Simulation summary

[DFT (PBEsol)] Ag4Li2O3 (space group P-3m1, trigonal), at 8 gigapascals: change in volume = -8.443 %
[PBE+U] Bi2FeO6Sc (space group R3, rhombohedral), -1% equibiaxial strain in (0001) (remark: doubtful): mean electron mass = 4.24 electron masses
[SevenNet-l3i5 (machine-learned potential)] Na2O6SbTa (space group R-3, rhombohedral): lowest optical phonon at the zone centre (negative if imaginary) = 73.82 cm⁻¹
[HSEsol] CdMg4O5 (space group I-4m2, tetragonal): computed smallest direct gap = 3.260 eV
[HSE06@PBE] CsLiTa2O6 (space group P4/mmm), on the lattice of RbLiTa2O6: computed band gap = 3.7 eV
[DFT (PBEsol)] AgFeO2 (space group C2/m): density = 7.330 g/cm³, mean distance to the nearest neighbour = 2.087 Å, lattice constant a = 4.925 Å, lattice constant b = 2.739 Å, lattice constant c = 6.845 Å, β of the conventional cell = 106.2 ° [measured: AgFeO2 (delafossite, R-3m): density 6.39 g/cm³ (single crystal, Berman balance in toluene)]
[AM05] AlTi (space group R-3m, rhombohedral): volume = 16 Å³ per atom
[PBE+D3(BJ)] 6H-CSi (space group P63mc, hexagonal), initially P63mc, polymorph 2: volume = 10 Å³ per atom [measured: volume 10.36 Å³/atom (6-layer polytype, diffraction)]
[vdW-DF-cx] TiSe2, sheet, -1.5% biaxial strain in its plane (remark: without LO-TO splitting): top optical phonon = 306 cm⁻¹
[DFT (PBE)] Fe2O6PbZr (space group R3, rhombohedral): density = 6.840 g/cm³, mean distance to the nearest neighbour = 2.029 Å, lattice constant a = 5.456 Å, lattice constant c = 14.30 Å, mean distance from the Pb site to its 3 nearest neighbours = 2.477 Å
[EAM (force field)] TiCu (space group P-6m2), -0.8% biaxial strain in the (0001) plane (remark: doubtful: it relaxed to a cell whose proportions differ from the given one's by over 8%): energy relative to the unstrained cell = 1.224 meV/atom, mean in-plane stress, positive in tension = -1.655 GPa
[DFT (PBE)] Ga2Al2N3As (space group P3m1): lattice constant a = 3.350 Å, lattice constant c = 11.35 Å, density = 4.672 g/cm³, mean distance to the nearest neighbour = 1.993 Å, shortest distance from Ga to its first shell of neighbours = 1.985 Å, longest distance from Ga to its first shell of neighbours = 2.028 Å
[DFT (PBEsol)] CHf (space group P63/mmc, hexagonal), starting prototype: NiAs: volume = 13 Å³ per atom
[DFT (LDA)] Ag5InSnSb (space group Pmm2), -3% biaxial strain in the (001) plane: volume = 19 Å³ per atom
[PET-OMAD-S (machine-learned potential)] BaTe2 (space group I4/mcm, tetragonal), +1% equibiaxial strain in (001) (remark: without LO-TO splitting): top optical phonon = 172 cm⁻¹
[DFT (r2SCAN)] Au4P4PbSn (space group Amm2, orthorhombic), at 1 gigapascals: density of states at the Fermi level = 0.318 states/eV per atom